Computed values

Crystal, Symmetry, Case, Functional, Remark, Heat of formation [eV per atom], measured
C2CrHfN2Ti2, Cm, (2+2) SL, MS-B86bl, doubtful: it includes the strain energy of another functional's geometry, -1.00, -
Heusler Co2GaMn, Fm-3m, -, LDA, doubtful: it includes the strain energy of another functional's geometry, -0.18, "formation enthalpy -120 kJ/mol, or -0.312 eV/atom (powder, 298 K, high-temperature direct synthesis calorimetry)"